Calculated properties

According to DFT (PBE), MgSc2O4 (Imma) has a formation energy per atom of -3.24 eV atom⁻¹.

At the r2SCAN meta-GGA level, Nb5Ge3C (P63/mcm) shows a formation energy per atom of -0.61 eV atom⁻¹.

At the r²SCAN+rVV10 level, monoclinic Au1 La1 Pt1 (No. 12) shows a formation energy per atom of -0.99 eV atom⁻¹.

According to r2SCAN meta-GGA, hexagonal Lu1 Ni3 Zn2 (No. 191) has a formation energy per atom of -0.39 eV atom⁻¹.

According to r2SCAN meta-GGA, Ti3Al5Ge2 (I4/mmm) has a formation energy per atom of -0.41 eV atom⁻¹.

At the r2SCAN meta-GGA level, tetragonal Co6 Ge3 Ti2 V1 (No. 139) shows a formation energy per atom of -0.42 eV atom⁻¹.

According to r²SCAN+rVV10, orthorhombic Au1 Pt1 Rb1 Se2 (No. 63) has a formation energy per atom of -0.62 eV atom⁻¹.

At the DFT (PBE) level, tetragonal Cu10 Ir7 Ta3 (No. 123) shows a formation energy per atom of -0.29 eV atom⁻¹.

At the r²SCAN+rVV10 level, rhombohedral F6 Mn1 Si1 (No. 148) shows a formation energy per atom of -3.28 eV atom⁻¹.

According to r2SCAN meta-GGA, Nb2Rh6B (P4/mmm) has a formation energy per atom of -0.53 eV atom⁻¹.

Experimentally, Cl2 Cs1 I1 (R-3m) has a formation enthalpy of -511 kJ/mol, or -1.324 eV/atom (powder, reaction calorimetry with aqueous silver nitrate). According to r²SCAN+rVV10, rhombohedral Cl2 Cs1 I1 (No. 166) has a formation energy per atom of -1.39 eV atom⁻¹.

At the r²SCAN+rVV10 level, BiTe2 (C2/m) shows a formation energy per atom of -0.16 eV atom⁻¹.

At the r²SCAN+U level, tetragonal Cr1 Mo1 O4 (No. 113) shows a formation energy per atom of -2.16 eV atom⁻¹.

According to r2SCAN meta-GGA, cubic Mn1 Pd6 Ru1 (No. 225) has a formation energy per atom of -0.12 eV atom⁻¹.

According to r2SCAN meta-GGA, Ra2LaOsO6 (Fm-3m) has a formation energy per atom of -2.63 eV atom⁻¹.

According to r2SCAN meta-GGA, hexagonal Al1 B4 N1 O6 (No. 174) has a formation energy per atom of -2.34 eV atom⁻¹.

According to PBE0, RbAuBr3 (C2/m) has a formation energy per atom of -0.95 eV atom⁻¹.

As measured, Br1 K1 O3 (R3m) has a formation enthalpy of -360.2 kJ/mol (298 K). According to r2SCAN meta-GGA, rhombohedral Br1 K1 O3 (No. 160) has a formation energy per atom of -0.67 eV atom⁻¹.

According to r2SCAN meta-GGA, monoclinic Ir1 O6 Os2 (No. 14) has a formation energy per atom of -0.99 eV atom⁻¹.

At the r²SCAN+rVV10 level, triclinic Li₂HPO₄·2H₂O (No. 1) shows a formation energy per atom of -1.75 eV atom⁻¹.

According to r²SCAN+rVV10, triclinic Ca6 I10 Te1 (No. 2) has a formation energy per atom of -1.81 eV atom⁻¹.

At the r2SCAN meta-GGA level, TiIrSn (F-43m) (no spin) shows a formation energy per atom of -0.66 eV atom⁻¹.

According to r2SCAN meta-GGA, tetragonal Ir2 Sb1 Sc1 (No. 139) has a formation energy per atom of -0.62 eV atom⁻¹.

According to r2SCAN meta-GGA, tetragonal Fe5 Rh7 (No. 123) has a formation energy per atom of -0.16 eV atom⁻¹.

At the DFT (PBE) level, cubic Li7 Sn1 (No. 229) shows a formation energy per atom of -0.16 eV atom⁻¹.

According to HSEsol, orthorhombic ordered AlAs₀.₅P₀.₅ (No. 26) has a formation energy per atom of -0.65 eV atom⁻¹.

At the r2SCAN meta-GGA level, cubic As4 Ge3 Ru3 (No. 229) shows a formation energy per atom of -0.17 eV atom⁻¹.

At the r2SCAN meta-GGA level, cubic B1 Ge1 Mn3 (No. 221) shows a formation energy per atom of -0.08 eV atom⁻¹.

According to r²SCAN+U, NiCoSiO4 (Imma) has a formation energy per atom of -2.05 eV atom⁻¹.

According to r2SCAN meta-GGA, La2Rh15In2 (R-3m) has a formation energy per atom of -0.26 eV atom⁻¹.

At the DFT (PBE) level, monoclinic Li1 Na2 O4 Ta1 (No. 13) shows a formation energy per atom of -2.35 eV atom⁻¹.

According to r2SCAN meta-GGA, monoclinic B3 Cs1 O5 (No. 9) has a formation energy per atom of -2.59 eV atom⁻¹.